Computed values

vdW-DF-cx gives a (11-20)-oriented As1 Ga3 P2 surface [P3m1, no. 156] (5.9 Å slab) an ionization energy of 5.20 eV.
r2SCAN+D4 gives a sheet of In3 S1 Se1 Te1 [Cm, no. 8] (2 monolayers) an ionization energy of 5.69 eV.
PBE+D2 gives a sheet of Cl1 N1 Zr1 an ionization energy of 6.64 eV.
WC predicts that a (110)-oriented B2 CsCl surface (11.5 Å slab) has an ionization energy of 5.41 eV. Measurements on CsCl (Pm-3m) find an ionisation energy of 7.71 eV (photoelectric threshold).
HSE06 gives a (11-20)-oriented Al2 As1 P1 surface [R3m, no. 160] (6.0 Å slab) an ionization energy of 5.90 eV.
PBE+D3(BJ) predicts that the (110) face of orthorhombic tridymite (SiO2) [C2221, no. 20] (4.4 Å slab) has an ionization energy of 8.35 eV. In experiments on SiO2 (amorphous), the ionisation energy is 9.4 eV.
PBEsol gives a sheet of BN an ionization energy of 5.90 eV.
r2SCAN gives a sheet of beta-HfNI (1L) an ionization energy of 5.25 eV.
PBE+D2 gives a sheet of As2 S3 [P-1, no. 2] (1L) an ionization energy of 5.61 eV.
r2SCAN+D3(BJ) predicts that a sheet of rhombohedral Sb2Se3 (1L) has an ionization energy of 5.57 eV. Experimentally, Sb2Se3 (orthorhombic, Pbnm setting, Pnma) has an ionisation energy of 5.13 eV ((100) face, XPS valence band edge and secondary electron cut-off).
revPBE gives V_W⁰ (next to 5 S and 1 Te) in a sheet of S5 Te1 W3 (cell size N_atoms = 27) (remark: doubtful) an ionization energy of 4.77 eV.
LDA gives a sheet of Hf1 Pt3 Se4 Te4 [P3m1, no. 156] (2 monolayers) (remark: doubtful) an ionization energy of 5.61 eV.
r2SCAN+D3(BJ) predicts that a sheet of Sb2STe2 [C2/m] (1 layer) has an ionization energy of 5.24 eV.
HSE06@PBE predicts that the (010) surface of InGaAlN3 [Cm] (9.7 Å film) has an ionization energy of 6.35 eV.
HSEsol predicts that a (100)-oriented Ge1 O4 Zr1 surface [I-4m2, no. 119] (7.7 Å slab) has an ionization energy of 7.90 eV.
HSE06 gives a (100)-oriented As1 In3 P1 Sb1 surface [Imm2, no. 44] (4.4 Å slab) an ionization energy of 5.15 eV.
PBEsol gives a neutral Se vacancy in a sheet of Ge2SSe (32-atom cell) (remark: doubtful) an ionization energy of 4.47 eV.
PBE predicts that a (11-20)-oriented Ga2 P1 Sb1 surface [P3m1, no. 156] (6.2 Å slab) has an ionization energy of 5.01 eV.
rev-vdW-DF2 gives a sheet of Pt2 S1 Se3 [Pm, no. 6] (2 monolayers) (remark: doubtful) an ionization energy of 5.05 eV.
PW91 gives the (11-20) surface of Al2NP [P3m1] (3.5 Å film) an ionization energy of 5.66 eV.
HSE06@PBE gives a (11-20)-oriented Al1 Ga1 P2 surface [R3m, no. 160] (5.8 Å slab) an ionization energy of 6.03 eV.
HSE06 gives Ga substituting for Sn (next to 3 S and 3 Se) in a sheet of Sn3S2Se4 (1 in 9) (remark: doubtful) an ionization energy of 6.40 eV.
r2SCAN+rVV10 predicts that a sheet of S1 Se1 Zr1 [P-3m1, no. 164] (3 monolayers) (remark: doubtful) has an ionization energy of 6.26 eV.
HSE06@PBE predicts that a (101)-oriented defect stannite ZnGa2S4 surface (4.7 Å slab) has an ionization energy of 7.10 eV.